r²SCAN run on lithium arsenide (Li3As) (P63/mmc) finished: net spin moment = 0.0 μB per atom
HSE run on barium niobium oxide (BaNb2O6) (Pmma) finished: computed minimum direct band gap = 3.89 eV, computed band gap with SOC = 3.27 eV; vs observed: BaNb2O6 (C2221): band gap = 3.84 eV (powder, diffuse reflectance), band gap = 3.77 eV (powder, diffuse reflectance)
r²SCAN+U run on lithium titanium oxide (LiTi2O4) (P2/m) finished: V/N = 11 Å³/atom; vs observed: LiTi2O4 (Fd-3m): volume = 10.55 Å³/atom (diffraction)
r²SCAN+rVV10 run on uranium tin telluride (USnTe4) (Imm2) finished: computed minimum direct band gap = 0.46 eV
r²SCAN run on silver cadmium gallium telluride (AgCdGaTe3) (Cm), (51-2)-oriented surface finished: surface energy per unit area = 0.3 J m-2
the study of doping limits (r²SCAN+rVV10, against HSE06's band edges) run on Bi2Te3 (R-3m) finished: E_C − E_F at the n-type doping limit = -0.017 eV, E_pin(p-type) − E_VBM = -0.15 eV
the study of doping limits (r²SCAN+rVV10, against HSE06's band edges) run on sodium indium telluride (NaInTe2) (I4/mcm) finished: E_C − E_F at the n-type doping limit = 0.16 eV, E_pin(p-type) − E_VBM = -0.11 eV, lower of the n-type and p-type doping limits = -0.11 eV
r²SCAN run on Ni8Zn (I4/mmm), (301) surface finished: surface energy per unit area = 2.0 J m-2